1. ordered Cs$_{0.5}$K$_{0.5}$BiO$_{2}$ [C2, monoclinic]: MACE-MPA-0 (machine-learned potential) heat of formation -1.5 eV atom⁻¹
2. Ca$_{2}$Pd$_{3}$Sb [R$\bar{3}$m, rhombohedral]: PBEsol calculated energy gap 0.0 eV
3. monoclinic GaTe [C2/m, monoclinic], +4.5% [010] uniaxial strain: r²SCAN+D3(BJ) lowest q = 0 optical phonon frequency ν$_{opt}$ (minus sign if imaginary) 40.16 1/cm
4. ordered KSn$_{0.5}$Ge$_{0.5}$Te$_{2}$ [Fmm2, orthorhombic]: TPSSh calculated direct band gap 0.925 eV
5. 2H-NbSe$_{2}$: PET-OMat-S (machine-learned potential) (remark: doubtful: it includes the strain energy of another functional's geometry) heat of formation -0.8 eV atom⁻¹
6. rhombohedral KNbO3 [R3m]: PBEsol (remark: without LO-TO splitting) maximum zone-center phonon frequency (no LO-TO splitting) 568 1/cm [experiment: highest zone-centre phonon 600 cm⁻¹ (A1(TO) frequency)]
7. SrMg$_{2}$H$_{6}$ [P$\bar{3}$1m, trigonal]: LDA single-crystal elastic constant C33 56.86 GPa, single-crystal elastic constant C44 26.18 GPa, ν (Hill average) 0.274, polycrystalline longitudinal elastic wave velocity v$_{l}$ 5.702 km/s, polycrystalline transverse sound velocity 3.180 km/s, Θ$_{D}$ (elastic) 456.2 K
8. orthorhombic CaF$_{2}$: sX-LDA (remark: doubtful: it includes the strain energy of another functional's geometry) ΔE vs. fluorite phase 40.26 meV/atom
9. SC16 GaAs [Pa-3], +3% uniaxial strain along [001]: r2SCAN atomic volume 21 Å³ per atom [experiment: unstrained GaAs (F-43m): volume 22.59 Å³/atom (diffraction)]
10. CuAgSe$_{4}$O$_{10}$ [P$\bar{1}$, triclinic]: HISS net magnetization 0.0 Bohr magnetons per atom
11. SbS$_{2}$ [C2/m, monoclinic], biaxially strained by -1% in the (001) plane: HSE06+D3(BJ) (remark: without LO-TO splitting) maximum zone-center phonon frequency (no LO-TO splitting) 518 1/cm
12. Sr$_{2}$TiRuO$_{6}$ [I4/m, tetragonal], at 10 gigapascals: PBEsol net magnetization 0.2 Bohr magnetons per atom
13. Ba2AgAuSb2 [Pc], +1% uniaxial strain along [100]: SevenNet-0 (machine-learned potential) atomic volume 33 Å³ per atom
14. PbSiO$_{4}$ [P222$_{1}$, orthorhombic]: r2SCAN atomic volume 18 Å³ per atom
15. Cu$_{2}$HgSnSeTe$_{3}$ [Cm, monoclinic]: HSE06 (remark: doubtful) calculated direct band gap 0.362 eV
16. hexagonal diamond Si, under +3% shear between [1$\bar{1}$00] and [0001]: HSE06 calculated direct band gap 1.638 eV, E(ε) − E(0) 3.041 meV/atom, shear stress 1.615 GPa [experiment: unstrained Si (Fd-3m): smallest direct gap 3.4 eV (300 K)]
17. Ti$_{2}$Sn$_{3}$C$_{5}$ [P3m1, trigonal]: PET-MAD-S 1.6 (machine-learned potential) (remark: without LO-TO splitting) maximum zone-center phonon frequency (no LO-TO splitting) 687 1/cm
18. MgSc2O4 [Cmcm]: MACE-MPA-0 (machine-learned potential) lowest q = 0 optical phonon frequency ν$_{opt}$ (minus sign if imaginary) -32.34 1/cm
19. Mg3Te2S [Cc], at 0.5 GPa: vdW-DF-cx atomic volume 30 Å³ per atom
20. SnGeCO$_{6}$ [P312, trigonal]: revPBE0 (remark: without LO-TO splitting) maximum zone-center phonon frequency (no LO-TO splitting) 855 1/cm
21. ZrRhSb [F$\bar{4}$3m, cubic]: PET-OMat-S+D3(BJ) (machine-learned potential) atomic volume 20 Å³ per atom
22. BeCd$_{2}$Te$_{3}$ [P3m1, trigonal], biaxially strained by -1.2% in the (0001) plane: PBEsol lowest q = 0 optical phonon frequency ν$_{opt}$ (minus sign if imaginary) 20.16 1/cm
23. Cu$_{3}$P [Pm$\bar{3}$m, cubic]: HSE06 (remark: without LO-TO splitting) maximum zone-center phonon frequency (no LO-TO splitting) 419 1/cm
24. ordered Sr$_{0.2}$Ca$_{0.8}$O [C2/m, monoclinic], biaxially strained by +0.8% in the (001) plane: r2SCAN longest Ca bond length in the first coordination shell 2.472 Å, ε$_{zz}$ (z normal to the (001) plane) -0.450 %
25. WHf$_{3}$S$_{8}$ [P$\bar{6}$m2, hexagonal]: rSCAN N(E) within ~0.4 eV of E$_{F}$ 0.229 states/eV per atom
26. NbInPb [Cmcm, orthorhombic]: r2SCAN lowest q = 0 optical phonon frequency ν$_{opt}$ (minus sign if imaginary) 46.76 1/cm
27. Ca$_{7}$LaZn$_{2}$ [Amm2, orthorhombic]: r2SCAN atomic volume 35 Å³ per atom
28. TiRhAl [P6$_{3}$/mmc, hexagonal]: RPA@r²SCAN heat of formation -0.8 eV atom⁻¹
29. TeO$_{2}$ [Fdd2, orthorhombic], at 10 gigapascals: PBEsol calculated direct band gap 3.430 eV [experiment: TeO2 (alpha-TeO2 (paratellurite), P41212) at ambient pressure: smallest direct gap 3.79 eV (powder, diffuse reflectance spectroscopy)]
30. SrCu$_{3}$Ga [I4mm, tetragonal]: MACE-MPA-0 (machine-learned potential) (remark: without LO-TO splitting) maximum zone-center phonon frequency (no LO-TO splitting) 178 1/cm
31. LiRuCl$_{6}$ [R$\bar{3}$, rhombohedral]: HSE06 (remark: not the ground state) lowest q = 0 optical phonon frequency ν$_{opt}$ (minus sign if imaginary) -50.61 1/cm
32. ordered AlP$_{0.25}$As$_{0.75}$ [Pm, monoclinic]: PBEsol (remark: doubtful) effective mass of electrons 0.29 m0